- B2 TiRu (Pm-3m): HSE12 near-Fermi-level density of states (DOS, window half-width ≈ 0.2 eV) 0.123 states/eV per atom
- Sn3InO (#221), biaxial ε_∥ = +2%, (001) plane: HSE06 (remark: without LO-TO splitting) ω_max(Γ) 87 1/cm
- CsLi2Cl3 (#71): r2SCAN calculated bandgap energy 6.18 eV
- KF3 (#166): WC volume per atom 14.9 Å³ per atom
- CaMg3Bi2N6 (#1): r2SCANh+SOC volume per atom 15.2 Å³ per atom
- CoPdNi2 (#160), biaxial ε_∥ = +2.4%, (0001) plane: LDA near-Fermi-level density of states (DOS, window half-width ≈ 0.2 eV) 1.375 states/eV per atom, Fermi-surface average of v_F 2.496 10⁵ m/s, spin polarization near E_F -71.41 %, maximum atom-resolved spin moment 1.764 μ_B
- Pd3In (#221), biaxial ε_∥ = -0.75%, (111) plane: OFR2 near-Fermi-level density of states (DOS, window half-width ≈ 0.2 eV) 0.798 states/eV per atom, Fermi-surface average of v_F 3.594 10⁵ m/s, E(ε) − E(0) 1.600 meV atom⁻¹, mean in-plane normal stress in the tension-positive convention -2.202 GPa
- SrVF6 (#166): AM05 ΔE_f -3.36 eV atom⁻¹
- Rb3K3OS2 (#42): PBEsol ΔE_f -0.97 eV atom⁻¹
- VTe2 (#164): rVV10 volume per atom 26.6 Å³ per atom [experiment: VTe2 (C2/m): volume = 24.47 Å³/atom (diffraction)]
- Y3AgAuIn (#139): SevenNet-0 (machine-learned potential) ΔE_f -0.59 eV atom⁻¹
- Mg2ZnO3 (P4/nmm): PET-OMat-S (machine-learned potential) volume per atom 9.8 Å³ per atom
- In2AlP2As (#119): PBEsol (remark: doubtful) ε(0) 14.1
- MgHfAu2Si2 (#187): MACE-MPA-0 (machine-learned potential) second-order elastic constant C44 53.89 GPa, Hill-averaged Poisson ratio 0.300, v_L (polycrystal) 4.100 km/s, polycrystalline transverse sound velocity 2.193 km/s, Debye temperature from elastic constants 281.0 K
- YFe2Zn (#160): vdW-DF2 near-Fermi-level density of states (DOS, window half-width ≈ 0.2 eV) 0.660 states/eV per atom, Fermi-surface average of v_F 2.368 10⁵ m/s, spin polarization near E_F -17.60 %, maximum atom-resolved spin moment 1.489 μ_B
- ordered W0.5Mo1.5Ta (#35): WC near-Fermi-level density of states (DOS, window half-width ≈ 0.2 eV) 0.553 states/eV per atom
- K2CdBr2Cl2 (C2/m), -0.75% biaxial strain in the (001) plane: PBEsol (remark: without LO-TO splitting) ω_max(Γ) 229 1/cm
- Zn3CdO2S2 (#5), biaxial ε_∥ = +2%, (001) plane: PBEsol volume per atom 16.4 Å³ per atom
- CsIF6 (R-3): HISS calculated bandgap energy 5.81 eV
- Al2BiSe (#166): rev-vdW-DF2 second-order elastic constant C33 81.30 GPa, second-order elastic constant C44 31.28 GPa, Hill-averaged Poisson ratio 0.303, v_L (polycrystal) 3.819 km/s, polycrystalline transverse sound velocity 2.029 km/s, Debye temperature from elastic constants 234.4 K
- YSeO3F (#11): HISS calculated bandgap energy 6.29 eV
- ReFeNi (#156): PBEsol (remark: not the ground state) volume per atom 12.1 Å³ per atom
- Na8Se3S (Pm-3m): PET-OMat-S (machine-learned potential) directionally averaged lattice thermal conductivity κ_L at 300 K 2.655 W/mK, average lattice thermal conductivity of the isotopically pure crystal at 300 K 2.675 W/mK
- Rh5Ge3 (#65): N12 calculated bandgap energy 0.00 eV [experiment: Rh5Ge3 (Pbam): band gap = 0 eV (a metal, no gap)]
- ScCu4ZnAl2 (#123), in the TiCu4ZnAl2 lattice: r2SCAN near-Fermi-level density of states (DOS, window half-width ≈ 0.2 eV) 0.342 states/eV per atom
- SrSnF6 (#149), +3.6% [11-20]/[1-100] shear strain: r2SCAN+D3(BJ)-ATM E(ε) − E(0) 0.381 meV atom⁻¹, shearing stress (τ) 0.204 GPa
- LaCoIrGe2 (#119): N12 volume per atom 17.3 Å³ per atom
- ε1-Cu3Ge, biaxial ε_∥ = +1.5%, (001) plane: r2SCAN maximum first-shell bond length around germanium 2.661 Å, lattice strain perpendicular to the (001) planes -1.662 %
- In5N2PAs2 (#8): PBEsol volume per atom 21.7 Å³ per atom
- PtMo2S3Se3 (#156): r2SCAN (remark: doubtful: it includes the strain energy of another functional's geometry) ΔE_f -0.49 eV atom⁻¹
- ordered Zn0.25Cd0.75S (#121): PBEsol min. optical phonon freq. at Γ (imag. as negative) 57.80 1/cm
- C54-TiSi2, (001)-plane biaxial strain: -3.6%, cell clamped out of plane: LDA near-Fermi-level density of states (DOS, window half-width ≈ 0.2 eV) 0.363 states/eV per atom